When LiTl$_3$Cl$_6$ in R-3 is calculated with r²SCAN+rVV10, the mean atomic volume is 26 A^3/atom.
As measured, LaMg (Pm-3m) has a volume of 31.05 Å³/atom (diffraction). We ran GGA-PBE on B2 LaMg in Pm-3m and found that its mean atomic volume is 31 A^3/atom.